Computed values

According to DFT (PBEsol), Ba2FeNbO6 [#123] (remark: not the ground state) has an E_form of -2.59 eV per atom. According to PET-OMat-S (machine-learned potential), MnFe2Ni3 [#123] (remark: without LO-TO splitting) has a highest-frequency Γ mode without LO–TO splitting of 276 cm-1. According to DFT (PBE), Rb2O [R-3m] (on the lattice of Cs2O) has an average nearest-neighbor distance of 2.793 angstrom and a ⟨d⟩ from the Rb site to its 3 NNs of 2.793 angstrom. In the lab, CdSe (P63mc) shows a volume of 28.05 Å³/atom (diffraction). According to DFT (LDA), zinc-blende CdSe [#216] has a volume of 27.3 Å³ per atom. Experiment gives Co (A1, Fm-3m) at ambient pressure a band gap of 0 eV (metallic, no gap). According to DFT (PBE), Co [Fm-3m] (at 10 GPa) has a calculated energy band gap of 0.00 eV. As measured, YIn3 (Pm-3m) has a volume of 24.33 Å³/atom (diffraction). At the optB88-vdW level, AuCu3-type YIn3 [#221] shows a volume of 25.0 Å³ per atom. In the lab, unstrained CsHgF3 (Pm-3m) shows a volume of 19.09 Å³/atom (diffraction). At the DFT (PBEsol) level, cubic perovskite CsHgF3 ((001) plane strained biaxially by -1.2%) shows a volume of 18.9 Å³ per atom. At the DFT (PBEsol) level, ordered Mg0.5Zn0.5O [#160] (at 2 GPa) shows an ε(0) of 7.4. At the DFT (r2SCAN) level, TiTaGeSi3 [#21] ((010) plane strained biaxially by -4.5%) shows an electronic density of states near the Fermi level (within about 0.4 eV) of 0.281 states/eV per atom, a ΔE vs. the undeformed cell of 100.5 meV/atom and an average in-plane normal stress (+ tensile, − compressive) of -26.19 GPa. According to DFT (PBEsol), HfNbTi2Si4 [#47] (at 5 GPa) has a volume of 14.7 Å³ per atom. At the DFT (PBEsol) level, Cu2ZnSnS4 [I-42m] shows a Hill-averaged shear modulus G_H of 30.81 GPa, a modulus of elasticity (Hill average) of 81.89 GPa, a stiffness matrix element C11 of 104.0 GPa, a stiffness matrix element C12 of 68.75 GPa, a stiffness matrix element C13 of 66.81 GPa and a stiffness matrix element C33 of 105.6 GPa. According to DFT (PBE), SnSi5C6 [#156] (ε_[0001] = +0.8%, uniaxial) has an electron band mass of 0.42 mₑ.